With r2SCAN, we obtain for FePS3 (space group C2/m, No. 12) (remark: not the ground state) a maximum site-projected spin moment of 3.308 Bohr magnetons. In experiments on it, the ordered moment is 4.52 μB (monoclinic layered, single crystal, for Fe, 2 K, single-crystal neutron diffraction). Calculations on LiNiMnO4 (space group Imma, No. 74) with r2SCAN yield a maximum site-projected spin moment of 2.910 Bohr magnetons. Calculations on Li2MnSiO4 (space group Fmm2, No. 42) (biaxially strained by -1% in the (100) plane) with PBEsol yield a maximum site-projected spin moment of 4.334 Bohr magnetons, a strain energy Es of 1.330 meV/atom and a mean in-plane stress σ∥ (positive = tensile) of -1.712 GPa. Calculations on In2MnSnTe4 (space group I-42m) (-0.8% biaxial strain in the (001) plane) with PBEsol yield a maximum site-projected spin moment of 4.041 Bohr magnetons, a strain energy Es of 0.482 meV/atom and a mean in-plane stress σ∥ (positive = tensile) of -0.256 GPa. Calculations on CrF2 (space group P21/c) (+2.4% biaxial strain in the (100) plane) with LDA yield a maximum site-projected spin moment of 3.722 Bohr magnetons, a strain energy Es of 3.316 meV/atom and a mean in-plane stress σ∥ (positive = tensile) of 2.014 GPa. Measurements on unstrained CrF2 (distorted rutile, P21/c) find an ordered moment of 3.96 μB (for Cr). Calculations on Mn2O3 (space group Ia-3, No. 206) with PBE+U yield a maximum site-projected spin moment of 4.000 Bohr magnetons. Experimentally, Mn2O3 (Pbca) has an ordered moment of 3.5 μB (for Mn, 2 K, neutron powder diffraction). With PBE+U, we obtain for SrVSiO5 (space group C2/c, No. 15) a maximum site-projected spin moment of 1.030 Bohr magnetons. With r2SCAN, we obtain for Sr4Mn6O18I (space group I23) a maximum site-projected spin moment of 2.830 Bohr magnetons.